Crystal	Symmetry	System	observed	Theory	Remark	Result
HfAsH	P-6m2, no. 187	-	-	r2SCAN+rVV10	-	ΔHf -1.01 eV atom⁻¹
Ga2Al4O9	P-3c1	-	-	r2SCANh	-	high-frequency dielectric constant 3.26; lowest zone-center optical phonon frequency 120 cm-1; highest Γ-point phonon frequency including LO–TO splitting 858 cm-1
θ-aluminum oxide	C2/m, no. 12	-	volume = 9.37 Å³/atom (diffraction)	DFT (r2SCAN)	-	average volume per atom 9.4 Å^3/atom
Ba8Pt3Ag	R-3m, no. 166	-	-	rev-vdW-DF2	-	net spin moment 0.00 μB per atom
CuPt-ordered GaAs0.5P0.5	R3m, no. 160	-	GaAs0.5P0.5 (alloy, F-43m): thermal conductivity = 0.14 W/(cm K) (polycrystal, 273 K, Te-, Se- or Si-doped, n = 2-4e18 cm-3)	r2SCAN+rVV10	-	lattice contribution to the thermal conductivity along a at room temperature (Boltzmann transport, r2SCAN functional) 44.26 W/m-K; lattice thermal conductivity along the b axis at room temperature (BTE, r2SCAN) 44.26 W/m-K; lattice thermal conductivity along the c axis at room temperature (BTE, r2SCAN) 40.42 W/m-K; Λ50 at room temperature (phonon BTE, r2SCAN) 355.6 nm; mean κ_lat at room temperature with no phonon–isotope scattering (r2SCAN phonon BTE) 44.18 W/m-K; 4ph scattering rate Γ_4ph normalised by the total rate for heat-carrying modes at room temperature (BTE with r2SCAN force constants) 8.0 %
Li5F2	R-3m, no. 166	-	-	r2SCAN+rVV10	-	ΔHf -1.76 eV atom⁻¹
sodium iron double tungstate (NaFeW2O8)	P2/c, no. 13	-	-	r2SCAN+U	-	ΔHf -2.15 eV atom⁻¹
CrAsS3	C2/m, no. 12	-	-	r2SCAN+rVV10	-	ΔHf -0.53 eV atom⁻¹
CsCr2Se4	P2/m	-	-	DFT (r2SCAN)	-	average volume per atom 28.2 Å^3/atom
SrIr2O6	P-31m	-	-	DFT (r2SCAN)	the magnetic order is undecided	largest local moment 0.72 μB; magnetic polarization J 0.00 T
MgCuAs (101)	Pnma, no. 62	-	-	DFT (r2SCAN)	-	γ_surf 0.80 J m-2
Y2BeO4	Pnma, no. 62	-	-	strained cells' levels (r2SCAN, without spin-orbit coupling)	-	deformation potential Ξ of the conduction band 3.1 eV
Ga5P3Se3	Pmm2, no. 25	carriers: holes	-	hybrid DFT (HSE06)	or more	maximum effective mass of holes over all directions with the HSE06 hybrid functional 50 m_0
K2Mg5In3	I4/mmm, no. 139	-	-	DFT (r2SCAN)	-	λ⟨ω²⟩ (r2SCAN, with any SOC correction) 63 meV²; ω_log (r2SCAN, with any SOC correction) 10.3 meV; depairing current density Jd of the defect-free crystal 0.00 MA/cm²
Ba3Fe2O5	Immm, no. 71	-	-	r2SCAN+U	-	net spin moment 0.00 μB per atom
TbV2Fe10	Immm, no. 71	-	-	r2SCAN+DMFT at 600 K with a fixed double counting	-	relative resistivity variation (assumed scattering rate 1/τ → 0.1/τ) 7 %; paramagnetic DMFT electronic thermal conductivity at 600 K 15.0 W/m-K
Fe6AlGe (210)	P4/mmm, no. 123	-	-	DFT (r2SCAN)	-	γ_surf 2.26 J m-2
In4Te	I4/m	(211) surface	-	r2SCAN+rVV10	perhaps lowered by a distortion	γ_surf 0.32 J m-2
BaCdGeSe4	Ama2, no. 40	-	BaCdGeSe4 (orthorhombic): band gap = 1.77 eV	hybrid DFT (HSE06)	-	calculated band-gap energy 2.50 eV
rock-salt calcium telluride	Fm-3m, no. 225	-	-	r2SCAN+rVV10	-	lattice contribution to the thermal conductivity along a at room temperature (Boltzmann transport, r2SCAN functional) 11.62 W/m-K; lattice thermal conductivity along the b axis at room temperature (BTE, r2SCAN) 11.62 W/m-K; lattice thermal conductivity along the c axis at room temperature (BTE, r2SCAN) 11.62 W/m-K; Λ50 at room temperature (phonon BTE, r2SCAN) 49.5 nm; mean κ_lat at room temperature with no phonon–isotope scattering (r2SCAN phonon BTE) 12.13 W/m-K; 4ph scattering rate Γ_4ph normalised by the total rate for heat-carrying modes at room temperature (BTE with r2SCAN force constants) 12.8 %
BaMg2Se3	Immm, no. 71	-	-	G0W0@r2SCAN (with r2SCAN's spin-orbit coupling added)	-	calculated lowest direct energy gap at the G0W0 level including spin–orbit interaction 3.55 eV; calculated Eg,dir − Eg (G0W0+SOC) 0.35 eV
Pb2Te3	C2/c, no. 15	-	-	r2SCAN+rVV10	-	calculated density 7.78 g/cm^3; energy relative to competing phases 78 meV per atom; cohesive energy of the solid 3.06 eV atom⁻¹
LaO(O2)	Cmcm, no. 63	-	-	r2SCANh	the magnetic order is undecided	largest local moment 0.34 μB; magnetic polarization J 0.00 T; energetic preference for ferromagnetism over the lowest-lying alternative ordering -1 meV per magnetic atom
CuGa2AsTe2	I-4m2, no. 119	-	-	hybrid DFT (HSE06)	-	calculated smallest direct gap 0.87 eV; calculated electronic band gap Eg with SOC included 0.68 eV